Simulation summary

Ti5S8 (C2/m, no. 12)
functional: GFN1-xTB (tight binding)
remark: doubtful: it relaxed to a cell whose proportions differ from the given one's by over 8%
volume per atom: 18 Å³ per atom

PtCrO2 (R-3m)
functional: PET-OMat-S (machine-learned potential)
remark: not the ground state
volume per atom: 12 Å³ per atom

Co2Mn (P-3m1, no. 164), -1% strain applied along the [1-100] axis
functional: PBEsol
volume per atom: 10 Å³ per atom

rhombohedral cesium lead trifluoride
functional: PBE
volume per atom: 23 Å³ per atom
experimental value: volume = 21.84 Å³/atom (diffraction)

PtSi2C2Sn (Imm2, no. 44)
functional: PET-OMat-S (machine-learned potential)
volume per atom: 14 Å³ per atom

SnAuCuPd (F-43m, no. 216), external pressure of 5 GPa
functional: PBE
volume per atom: 16 Å³ per atom

Al10NbTa (P312, no. 149)
functional: rev-vdW-DF2
volume per atom: 16 Å³ per atom

Ga3AlSb4 (Amm2)
functional: PBE
volume per atom: 30 Å³ per atom

AgAl (R-3m, no. 166)
functional: PBEsol
volume per atom: 16 Å³ per atom

Pb4S3Se (R-3m), -0.8% uniaxial strain along [0001]
functional: PBEsol
volume per atom: 26 Å³ per atom

NbTaO5 (Cm, no. 8), -1.5% (001) biaxial strain
functional: r²SCAN
volume per atom: 17 Å³ per atom

Ta2ZrC3 (P-3m1, no. 164)
functional: SevenNet-0 (machine-learned potential)
volume per atom: 12 Å³ per atom

Ba2TiRuO6 (Fm-3m)
functional: PBE
volume per atom: 13 Å³ per atom

RbHg3CoF9 (P-6c2)
functional: PBE+U
volume per atom: 20 Å³ per atom

Hg4MgTe5 (I-4m2, no. 119)
functional: PET-MAD-S 1.6 (machine-learned potential)
volume per atom: 35 Å³ per atom

Ti5Ge3 (P63/mcm), +1% biaxial strain in the (0001) plane
functional: MACE-MPA-0 (machine-learned potential)
volume per atom: 16 Å³ per atom
experimental value: unstrained Ti5Ge3 (P63/mcm): volume = 16.06 Å³/atom (diffraction)

Ni7Co2Fe2Ti (P-4m2, no. 115)
functional: vdW-DF-cx
volume per atom: 11 Å³ per atom

BaSnO3 (barium tin oxide) (Imma, no. 74), -0.8% strain applied along the [001] axis
functional: PET-MAD-S 1.6+D3(BJ) (machine-learned potential)
volume per atom: 14 Å³ per atom
experimental value: unstrained BaSnO3 (Pm-3m): volume = 13.87 Å³/atom (diffraction)

CdMgGeSiO6 (R3, no. 146), +1.5% (0001) biaxial strain
functional: r²SCAN
volume per atom: 10 Å³ per atom

WMoN2 (P-3m1), +1% uniaxial strain along [0001]
functional: PET-OMat-S (machine-learned potential)
volume per atom: 10 Å³ per atom

Ni9GdGe2 (I41/amd, no. 141)
functional: PBE+U
volume per atom: 13 Å³ per atom

TiMo5 (P4/mmm), -2% uniaxial strain along [100]
functional: CHGNet 0.3.0 (machine-learned potential)
volume per atom: 16 Å³ per atom

Hf3SrBa2O9 (P4/mmm, no. 123)
functional: PBEsol
volume per atom: 14 Å³ per atom

ScB12 (scandium dodecaboride) (Fm-3m, no. 225), -2.25% (110) biaxial strain
functional: PET-MAD-S 1.6 (machine-learned potential)
volume per atom: 7 Å³ per atom
experimental value: unstrained ScB12 (Fm-3m): volume = 7.80 Å³/atom (diffraction)

TaTi2Hf2N5 (R3m, no. 160)
functional: PBE
volume per atom: 11 Å³ per atom

Sr2H3NO6 (P-62m, no. 189)
functional: r²SCAN
volume per atom: 11 Å³ per atom
experimental value: volume = 11.20 Å³/atom (293 K, diffraction)

NiRu2Ge2Si (P3m1, no. 156), external pressure of 9 GPa
functional: PET-OMAD-S (machine-learned potential)
volume per atom: 12 Å³ per atom

Ga5P2As3 (R3m, no. 160)
functional: r²SCAN
volume per atom: 22 Å³ per atom

TaVCN (Pmm2)
functional: MACE-MPA-0 (machine-learned potential)
volume per atom: 10 Å³ per atom

Hg3SSeTe (P3m1, no. 156)
functional: rSCAN
volume per atom: 30 Å³ per atom

TiZrC2 (P4/mmm, no. 123)
functional: r²SCAN
volume per atom: 12 Å³ per atom

WS2 (tungsten disulphide) (P63/mmc, no. 194)
functional: LDA
volume per atom: 17 Å³ per atom
experimental value: volume = 17.68 Å³/atom (diffraction)